Computed values

formula & symmetry & case & experiment & functional & remark & result \\
\hline
CdHg3Se2STe & Cm, monoclinic & - & - & vdW-DF3-opt1 & - & volume 29.7 Å³ per atom \\
NaHgSbTe4 & I-4, tetragonal & - & - & GAM & doubtful & mean electronic relative permittivity 8.367; long-wavelength refractive index (mean over directions) 2.893 \\
Lu2Pt2Ga & C2/m, monoclinic & - & - & DFT-HSE06 & - & computed band gap 0.00 eV \\
SnHfSi2O8 & Cmm2, orthorhombic & - & - & PET-MAD-S 1.6 (machine-learned potential) & - & shear modulus (Hill average) 143.7 GPa; Young's modulus (Hill average) 359.7 GPa; Poisson's ratio (Hill average) 0.252; longitudinal speed of sound in a polycrystal 8.037 km/s; transverse speed of sound in a polycrystal 4.628 km/s; elastic Debye temperature 711.9 K \\
beta-gallium selenide & - & uniaxially strained by -0.75% along [1-100] & unstrained GaSe (P63/mmc): smallest direct gap 1.97 eV (powder, diffuse reflectance) & CAM-B3LYP & - & computed smallest direct gap 4.438 eV \\
In4PAsSb2 & R3m, rhombohedral & - & - & DFT-PBEsol & metallic, and in good metals electrons carry most of the heat; the lattice part leaves out scattering by electrons, so may be too high & lowest optical phonon at the zone centre (negative if imaginary) 27.76 cm⁻¹; mean lattice thermal conductivity at 300 K 7.602 W/(m K); lattice thermal conductivity across the c axis at 300 K 8.687 W/(m K); mean lattice thermal conductivity at 300 K with a single isotope of each element 7.624 W/(m K) \\
ZrNiCuAl & F-43m, cubic & biaxially strained by +1.5% in the (001) plane, cell otherwise fixed & - & DFT-PBEsol & - & density of states within about 0.2 eV of the Fermi level 0.463 states/eV per atom; mean Fermi velocity 3.694 10⁵ m/s; energy relative to the unstrained cell 6.399 meV/atom; mean in-plane stress, positive in tension 4.646 GPa \\
Ge2ScSbSe5 & R3m, rhombohedral & - & - & rVV10 & doubtful: differences from other cells or methods may come from unequal k-meshes, smearings or other settings; without LO-TO splitting & highest zone-center phonon frequency 250 cm⁻¹ \\
Al2SnTe & I-42d, tetragonal & - & - & PET-MAD-S 1.6 (machine-learned potential) & - & lowest optical phonon at the zone centre (negative if imaginary) 68.53 cm⁻¹; mean lattice thermal conductivity at 300 K 18.90 W/(m K); lattice thermal conductivity across the c axis at 300 K 19.30 W/(m K); lattice thermal conductivity along the c axis at 300 K 18.10 W/(m K); mean lattice thermal conductivity at 300 K with a single isotope of each element 20.31 W/(m K) \\
zinc-blende ZnS & F-43m & +1% uniaxial strain along [001] & unstrained ZnS (cubic, F-43m): electronic permittivity 5.13; unstrained ZnS (sphalerite, F-43m): refractive index 2.35 (at 589 nm); unstrained ZnS (wurtzite, P63mc): size of the birefringence 0.004 (single crystal, at 1400 nm) & PBEsol+U+D3(BJ)-ATM & - & lowest optical phonon at the zone centre (negative if imaginary) 293.3 cm⁻¹; mean electronic relative permittivity 5.837; long-wavelength refractive index (mean over directions) 2.416; birefringence (extraordinary less ordinary index) 0.011 \\
Ga7AsSb6 & R3m, rhombohedral & - & - & DFT-PBEsol & without LO-TO splitting & highest zone-center phonon frequency 246 cm⁻¹ \\
LaZnAs & P6_3/mmc, hexagonal & - & - & DFT (LDA) & - & density of states within about 0.2 eV of the Fermi level 0.291 states/eV per atom \\
CaGeF6 & Fm-3m, cubic & - & - & DFT-r2SCAN & - & lowest optical phonon at the zone centre (negative if imaginary) -35.25 cm⁻¹; mean electronic relative permittivity 1.840; long-wavelength refractive index (mean over directions) 1.357; birefringence (extraordinary less ordinary index) 0.000 \\
Na2RhO2F & P-3m1, trigonal & - & - & WC & - & computed band gap 1.43 eV \\
chalcopyrite zinc tin arsenide & - & uniaxially strained by -2.4% along [001] & unstrained ZnSnAs2 (I-42d): band gap 0.7 eV & GW (G₀W₀@HSE06) & - & computed smallest direct gap 0.718 eV \\
Y3ZrTi2N6 & C2/m, monoclinic & - & - & AM05 & doubtful: it includes the strain energy of another functional's geometry & energy of mixing from YTiN2 and YZrN2 in the R-3m structure 14.85 meV/atom \\